We ran DFT-r2SCAN on K4NiCo2O6 (C2/m, #12) and found that its net spin moment is 0.00 Bohr magnetons per atom.
We ran DFT-PBE on SiGe (P1, #1) (pressure: 5 GPa) and found that its average volume per atom is 18.6 Å³ per atom.
When T2-MgAl2C2 (P-3m1, #164) ((0001) biaxial strain, ε = -1.2%) is calculated with GLLB-SC, the computed Eg^dir is 4.415 eV.
We ran DFT-PBEsol on BaSrHfNbO6 (F-43m, #216) and found that its electronic DOS in a window of about ±0.2 eV centered on the Fermi energy is 0.216 states/eV per atom.
When a two-dimensional structure of In3Ga3Se4Te2 is calculated with rev-vdW-DF2, the ionization potential (IP) is 5.85 eV.
We ran DFT-PBEsol on TiCo (Pm-3m, #221) (ε_biax = -4.5% in the (001) plane, all other strains zero) (remark: not the ground state) and found that its electronic DOS in a window of about ±0.2 eV centered on the Fermi energy is 1.174 states/eV per atom, its mean carrier speed at the Fermi energy is 3.376 10⁵ m/s, its E_strain is 65.91 meV per atom and its ⟨σ∥⟩ (tension positive) is -20.41 GPa.
When Ru4CuAl5 (P-6m2, #187) is calculated with MACE-MPA-0 (machine-learned potential), the average volume per atom is 13.9 Å³ per atom.
When Ag2Cu3AuSn2 (Pm, #6) (at the lattice parameters of Ag2Cu3NiSn2) is calculated with DFT-PBE, the electronic DOS in a window of about ±0.2 eV centered on the Fermi energy is 0.253 states/eV per atom.
When Ca2BiNbO6 (I4/m) is calculated with DFT-r2SCAN, the hole effective mass mh* harmonically averaged over directions is 0.447 m₀.
When Rb2TlScCl6 (Fm-3m) is calculated with DFT-PBE, the average volume per atom is 34.4 Å³ per atom.
When a two-dimensional structure of PtAsF is calculated with DFT-r2SCAN (remark: doubtful), the conduction band minimum below the vacuum level is 4.22 eV.
We ran SevenNet-0 (machine-learned potential) on SnSi3C2Ge2 (Pm, #6) ((010) biaxial strain, ε = -0.8%) and found that its E_strain is 1.161 meV per atom and its ⟨σ∥⟩ (tension positive) is -1.409 GPa.
When HfZr2S6 (P-3m1, #164) (+0.75% shear deformation between [1-100] and [11-20]) is calculated with HSE06@PBE, the computed bandgap energy is 1.85 eV.
We ran GFN1-xTB (tight binding) on SiSn (R-3m, #166) and found that its average volume per atom is 27.3 Å³ per atom.
When InGaAlAs3 (P3m1, #156) (+5.4% shear deformation between [0001] and [11-20]) is calculated with HSE06@PBE, the computed bandgap energy is 0.80 eV.
We ran GW (G0W0 from LDA) on PbTiO3 (Amm2) and found that its computed bandgap energy is 3.36 eV.
We ran vdW-DF2 on matlockite PbFCl and found that its lowest zone-centre optic mode frequency (negative when imaginary) is 43.29 1/cm.
We ran DFT-PBE on Ti4Mo2BN (P-3m1) (on the lattice of Zr4Mo2BN) and found that its mean nearest-neighbour (NN) spacing is 2.441 Å and its average distance from the Ti site to its 3 nearest neighbors is 2.249 Å.
When L10 titanium aluminide (pressure: 9 GPa) is calculated with PET-OMAD-S (machine-learned potential), the lowest zone-centre optic mode frequency (negative when imaginary) is 296.3 1/cm.
We ran CHGNet 0.3.0 (machine-learned potential) on goethite (HFeO2) (Pnma) (remark: not the ground state) and found that its average volume per atom is 8.9 Å³ per atom. In the lab, it shows a volume of 8.55 Å³/atom (298 K, diffraction).
We ran rigid-ion Morse (force field) on BaSr2Zr3O9 (Cmmm, #65) and found that its lowest zone-centre optic mode frequency (negative when imaginary) is 70.98 1/cm.
We ran DFT-r2SCAN on Ti2V2Si3Ge (Pm, #6) (+1% uniaxial strain parallel to [010]) and found that its cell length a is 4.900 Å, its unit cell dimension b is 3.677 Å, its unit-cell edge length c is 6.325 Å, its crystallographic density Dx is 5.167 g/cc, its mean nearest-neighbour (NN) spacing is 2.466 Å and its shortest Si–X distance (X in the first shell) is 2.367 Å.
We ran PET-OMat-S (machine-learned potential) on Mg2CdZnO4 (P4/mmm, #123) (+2% [110] uniaxial strain, lateral dimensions fixed) and found that its E_strain is 3.307 meV per atom and its σ (uniaxial, tension positive) is 4.735 GPa.
We ran rVV10 on SnGeS2 (Pmn2_1, #31) (pressure: 4 GPa) and found that its cell length a is 3.851 Å, its unit cell dimension b is 10.76 Å, its unit-cell edge length c is 4.218 Å, its crystallographic density Dx is 4.856 g/cc, its mean nearest-neighbour (NN) spacing is 2.562 Å and its shortest S–X distance (X in the first shell) is 2.454 Å.
We ran DFT-PBE on Sr3P4 (Fdd2, #43) and found that its computed Eg^dir is 1.056 eV.
When Ga3V3N8 (Pm) is calculated with DFT-PBEsol, the computed bandgap energy is 0.62 eV.
We ran LDA+U on Li3SbNi2O6 (C2/m, #12) (C2/m ordered phase, 56% dissimilar pairs) and found that its maximum spin magnetic moment on a single atom is 1.659 Bohr magnetons. As measured, Li3SbNi2O6 (C2/m) has an ordered moment of 1.62 μB (for Ni, low-temperature neutron powder diffraction).
We ran DFT-PBEsol on ScTaPd6 (P4/mmm, #123) (-3% uniaxial strain parallel to [110]) and found that its cell length a is 3.869 Å, its unit-cell edge length c is 7.967 Å, its crystallographic density Dx is 12.04 g/cc, its mean nearest-neighbour (NN) spacing is 2.689 Å, its shortest Ta–X distance (X in the first shell) is 2.689 Å and its maximum first-shell Ta–neighbour separation r_max is 2.782 Å.
We ran PBE+D3(BJ) on Al2AsP (P-4m2, #115) and found that its E_form is -0.49 eV atom⁻¹.
When Pb2SSe (Pmmn) is calculated with DFT-PBEsol (remark: without LO-TO splitting), the top zone-centre optical mode is 191 1/cm.
When Hf2SnGeO8 (Cmmm) is calculated with DFT (LDA) (remark: doubtful: it includes the strain energy of another functional's geometry), the E_form is -2.89 eV atom⁻¹.
We ran DFT (LDA) on ScAgTi2O6 (I-42m, #121) and found that its average volume per atom is 10.3 Å³ per atom.